Computed values

Calculations on ZrZn2 in P-62m with PBEsol yield a mean atomic volume of 16.4 Å³/atom. Experimentally, ZrZn2 (Fd-3m) has a volume of 16.86 Å³/atom (diffraction).
Calculations on MgHgSn$_{2}$As$_{3}$P in P1 ((001) plane strained biaxially by +2.25%) with PBEsol0+SOC yield a calculated energy band gap of 1.11 eV.
Calculations on Tl2In3P3S3 in Pm with PBEsol yield an E$_{form}$ of -0.17 eV/atom.
With r²SCAN, we obtain for Ca$_{2}$Pd$_{3}$In in R$\bar{3}$m (remark: without LO-TO splitting) a highest-frequency Γ mode without LO–TO splitting of 236 cm^-1.
Calculations on Ba$_{2}$GaSbO$_{6}$ in Fm$\bar{3}$m with PBEsol yield an electron effective mass of 0.13 m0.
Calculations on Sr$_{2}$ZrAlO$_{6}$ in Fm$\bar{3}$m with OFR2 yield a mean atomic volume of 12.4 Å³/atom.
Calculations on Cs2CaCd2Te4 in C2/m with HSE06 yield a calculated energy band gap of 2.36 eV.
Calculations on YSnN$_{2}$ in R$\bar{3}$m with HSE06 yield a mean atomic volume of 14.4 Å³/atom.